Within PBE, LiNbO3 [C2/m] is found to have a volume of 12.6 Å³ per atom. Measurements on LiNbO3 (R3c) find a volume of 10.62 Å³/atom (293 K, diffraction).
wurtzite AlSb (under +3% shear between [11-20] and [0001]) was studied in SCAN, where its energy relative to the unstrained cell equals 2.141 meV/atom and its shear stress equals 0.776 GPa.
Within PET-OMat-S (machine-learned potential), Fe4Co3Ni [Im-3m] is found to have a volume of 11.5 Å³ per atom.
As3Ga5InP3 [Cm] was studied in r2SCAN, where its volume equals 22.5 Å³ per atom.
AsMo [P63/mmc] was studied in PBE, where its formation energy equals -0.21 eV per atom.
Within r2SCAN, La2O8SbTa [Cm] (+2% biaxial strain parallel to (010)) is found to have a mean electron effective mass of 1.38 electron masses.
Within r2SCAN, F3Fe3O4Sb [R32] is found to have a largest spin moment on one atom of 3.640 μB.
Within PBEsol, ordered Hf0.25Zr0.75O2 [Pmmm] (using the HfTi3O8 cell parameters) is found to have a calculated smallest direct gap of 3.935 eV.
Within PBE, Al2Co [I4/mmm] is found to have a formation energy of -0.31 eV per atom.
Within SevenNet-l3i5 (machine-learned potential), CoNa3O3 [I-43m] (uniaxially strained by -2.25% along [001]) is found to have a volume of 15.6 Å³ per atom. In experiments on unstrained CoNa3O3 (P-1), the volume is 13.78 Å³/atom (diffraction).
ordered Ge0.5Si0.5O2 [Cmmm] (+2% biaxial strain parallel to (001)) was studied in HSE03, where its calculated smallest direct gap equals 4.411 eV.
AlC3Nb4 [P63/mmc] (under +1.2% shear between [1-100] and [11-20]) was studied in LDA, where its density of states within about 0.4 eV of the Fermi level equals 0.291 states/eV per atom.
S4Se2Ti2V [P3m1] (-2% biaxial strain parallel to (0001)) was studied in LDA, where its calculated band gap equals 0.00 eV.
Within PBE, CoPdCu [P-3m1] (+1.5% biaxial strain in the (0001) plane, other dimensions held) is found to have a calculated band gap of 0.00 eV.
C2CoFeO6 [R-3] (-2.4% biaxial strain parallel to (0001)) was studied in LDA, where its strain normal to the (0001) plane equals 3.313 %.
Within r2SCAN, NbO4Y [P-4m2] is found to have a formation energy of -3.22 eV per atom.
CuNi [Pm-3m] was studied in BLYP (remark: doubtful: it includes the strain energy of another functional's geometry), where its energy relative to the P-6m2 structure equals 54.82 meV/atom.
Ba2ZrTiO6 [Fm-3m] (+1% biaxial strain in the (001) plane) was studied in rigid-ion Morse (force field), where its volume equals 13.9 Å³ per atom.
Within GFN1-xTB (tight binding), rocksalt InN [Fm-3m] is found to have a bulk modulus of 124 GPa. In the lab, InN (Fm-3m) shows a bulk modulus of 163 GPa (rock-salt, high-pressure phase, zero-pressure value, energy-dispersive XRD).
Within r2SCAN, ordered Na0.5Li0.5H [P4/mmm] (-2% biaxial strain parallel to (001)) is found to have a mean electron effective mass of 0.47 electron masses.
NbRuN2 [P-6] was studied in PBEsol, where its lattice constant a equals 5.114 Å, its lattice constant c equals 5.710 Å, its density equals 8.551 g/cm³, its mean distance to the nearest neighbour equals 2.013 Å, its shortest distance from Nb to its first shell of neighbours equals 2.129 Å and its longest distance from Nb to its first shell of neighbours equals 2.155 Å.
A freestanding sheet of ordered TiS1.5Se0.5 (ε = +2% along the shortest lattice translation, zero transverse strain) was studied in LDA, where its energy relative to the unstrained cell equals 2.963 meV/atom and its uniaxial stress, positive in tension equals 1.689 N/m.
Within LDA, wurtzite CdS [P63mc] is found to have a volume of 24.4 Å³ per atom. Experimentally, it has a volume of 25.12 Å³/atom (diffraction).
Within HSE06, a freestanding sheet of Sc2Te3 (ε = +2% along the shortest lattice translation, zero transverse strain) is found to have a calculated smallest direct gap of 1.948 eV.